DFT results

At the DFT (PBEsol) level, In4BNP4 (Cm) shows an atomic volume of 20 Å3/atom.

At the HSE06 hybrid DFT level, the (11-20) face-centered cubic Au surface (10.3 Å film) shows a density of states within about 0.2 eV of the Fermi energy of 0.210 states/eV per atom.

According to r2SCAN meta-GGA, the (110) cubic MnRuIrGe surface (F-43m, #216) (8.5 Å film) has a density of states within about 0.2 eV of the Fermi energy of 0.637 states/eV per atom, a spin polarization near EF of 35.10 % and a maximum local spin moment of 4.089 μ_B.

At the HSE06 hybrid DFT level, the (100) orthorhombic Ti5Pd surface (Cmmm, #65) (4.4 Å film) (remark: doubtful: it includes the strain energy of another functional's geometry) shows a surface energy σ of 1.9 J m-2.

According to r2SCAN meta-GGA, orthorhombic BaSrMgZnN (Pmmm, #47) has an atomic volume of 26 Å3/atom.

According to r2SCAN meta-GGA, the (11-20) trigonal Nb3WCN3 surface (P3m1, #156) (7.3 Å film) has a mean nearest-neighbor separation of 2.124 Å, a film thickness measured between the outermost atomic centers of 5.815 Å and a shortest interatomic contact of 2.010 Å.

At the optB86b-vdW level, the P_i[0] defect in trigonal PbBPO5 (P3121, #152) (24-atom cell) shows a net magnetic moment of the simulation cell (spin only) of 1 μ_B and a maximum local spin moment of 0.266 μ_B.

According to HSE06 hybrid DFT, trigonal Au2In3 (P-3m1, #164) has a bulk modulus B of 61 GPa.

According to HSE06 hybrid DFT, monoclinic Nb2VC2 (C2/m, #12) has a computed Eg of 0.0 eV.

Experimentally, bulk CsYHgSe3 (Cmcm) has a band gap of 2.54 eV (single crystal, (001) face, single-crystal optical absorption). At the HSE06 hybrid DFT level, the (110) orthorhombic CsYHgSe3 surface (Cmcm, #63) (12.2 Å film) shows a computed direct gap Eg,dir of 2.909 eV.

According to HSE06 hybrid DFT, S substituting for P in La4GePTe2 (P2/m) (1 in 4) has a density of states within about 0.4 eV of the Fermi energy of 0.295 states/eV per atom.

At the DFT (PBEsol) level, the (010) monoclinic Pb3SnS4 surface (C2/m, #12) (10.4 Å film) shows a surface energy σ of 0.5 J m-2.

At the r2SCAN meta-GGA level, Cd2Hg2Se3Te (P3m1) shows an a-axis lattice constant of 4.428 Å and a lattice parameter c of 14.49 Å.

At the TM level, the v_Nb[0] defect in tetragonal ordered Ta0.8Nb0.2 (I4/m, #87) (25-atom cell, Nb-rich) (remark: doubtful: it includes the strain energy of another functional's geometry) shows a formation energy of 3.5 eV.

According to r2SCAN meta-GGA, cubic ordered Mg0.25Cd0.75S (P-43m, #215) has an atomic volume of 25 Å3/atom.

At the HSE06 hybrid DFT level, the (001) tetragonal Hf2Sb surface (I4/mmm, #139) (14.2 Å film) shows a computed Eg of 0.0 eV.

At the EAM (force field) level, TaCu2 (P6/mmm) shows an atomic volume of 14 Å3/atom.

At the PET-OMat-S (machine-learned potential) level, the Sb_Hf[0] defect in tetragonal HfSb2 (P4/nmm, #129) (24-atom cell, Sb-rich) shows a formation energy of 1.1 eV.

According to r²SCAN+rVV10, the (100) tetragonal NbFeNiGa surface (I-4m2, #119) (5.8 Å film) has a surface energy σ of 2.8 J m-2.

At the DFT (PBEsol) level, the (110) surface of SbPS4 (C2221) (5.4 Å film) shows a surface energy σ of 0.0 J m-2.

At the GW (G0W0@r²SCAN) level, the v_O[0] defect (site 2 of 7) in monoclinic LiInP2O7 (P21, #4) (44-atom cell) shows a computed largest energy gap near the Fermi level of 6.538 eV and a computed gap between the highest occupied and lowest unoccupied levels of 6.538 eV.

At the HSE06 hybrid DFT level, the (110) tetragonal Sc3Ru2Al surface (P4/mmm, #123) (6.9 Å film) (remark: doubtful: it includes the strain energy of another functional's geometry) shows a surface energy σ of 2.0 J m-2.

According to B1WC, the v_Rb[0] defect in trigonal CsRbCdHgSb2 (P3m1, #156) (24-atom cell) (remark: doubtful) has a net magnetic moment of the simulation cell (spin only) of 0.500 μ_B and a maximum local spin moment of 0.076 μ_B.

At the HISS level, chalcopyrite CuBSe2 shows a computed direct gap Eg,dir of 2.771 eV.

At the DFT (PBEsol) level, orthorhombic RbNa2P (Pmmn, #59) shows an a-axis lattice constant of 4.938 Å, a lattice constant b of 6.590 Å, a lattice parameter c of 7.198 Å, a theoretical density of 2.303 g/cm3, a mean nearest-neighbor separation of 3.085 Å and a mean P–neighbor distance (6 nearest neighbors) of 2.943 Å.

At the optB86b-vdW level, the Rh_Si[0] defect (9-fold site) in hexagonal HfRh6Si4 (P-6m2, #187) (33-atom cell, from the pure elements) (remark: doubtful: it includes the strain energy of another functional's geometry) shows a formation energy of 5.5 eV.

At the DFT (PBEsol) level, orthorhombic La2Ir4RhGe3 (C222, #21) (remark: doubtful: it relaxed to a cell whose proportions differ from the given one's by over 8%) shows a density of states within about 0.4 eV of the Fermi energy of 0.586 states/eV per atom.

According to HSE06 hybrid DFT, the (110) tetragonal NiBiO4 surface (I41md, #109) (9.5 Å film) has a computed Eg of 1.3 eV.

According to MACE-MPA-0 (machine-learned potential), the (010) monoclinic Ni2AlP surface (P21/c, #14) (13.6 Å film) has a surface energy σ of 1.5 J m-2.

According to r2SCAN meta-GGA, tetragonal TaPt (P4/mmm, #123) has a formation energy from the elements of -0.7 eV atom⁻¹.

As measured, Sc2Ge2O7 (C2/m) has a refractive index of 1.847. According to r2SCAN meta-GGA, Sc2Ge2O7 (Fd-3m) has a strong-absorption edge at α = 10 × 10⁴ cm⁻¹ of 5.170 eV, a reflectance at 589 nm of 12.98 %, a refractive index n (λ = 589 nm) of 2.126, an imaginary refractive index (589 nm) of 0.000, a refractive index n (λ = 193 nm) of 2.406 and an imaginary refractive index (193 nm) of 1.097.

According to HSE06 hybrid DFT, the (11-20) rhombohedral CdHgZn3Te5 surface (R3m, #160) (8.8 Å film) has a conduction band minimum below the vacuum level of 3.6 eV.